Formula, Space group, Functional, Result, experimental value
Sr3Mo2O5N2, "I4/mmm, #139", DFT-r2SCAN, atomic volume 14 Å^3/atom, -
Na2Sr2NCl3, R-3m, PBE0, net magnetization 0.0 Bohr magnetons per atom, -
ordered Hf0.5Zr0.5C, "P4/mmm, #123", DFT-r2SCAN, computed VBM–CBM gap 0.0 eV, -
LaPtAl, P21/c, DFT-r2SCAN, crystal density 8.78 g/cm^3; cohesion energy 5.43 eV/atom; total density of states (TDOS) at EF 0.621 per eV per atom, -
MgNiP, Pnma, DFT-r2SCAN, heat of formation -0.7 eV/atom, -
Li2MgBr4, "I-42m, #121", DFT-r2SCAN, net magnetization 0.0 Bohr magnetons per atom, -
Cs2ScInF6, Fm-3m, r2SCAN+rVV10, crystal density 4.54 g/cm^3; energy above the convex hull of competing phases 56 meV/atom; cohesion energy 4.71 eV/atom, -
Ag2PS3, "P-31m, #162", r2SCANh, atomic volume 20 Å^3/atom, Ag2PS3 (P212121): volume = 20.21 Å³/atom (diffraction)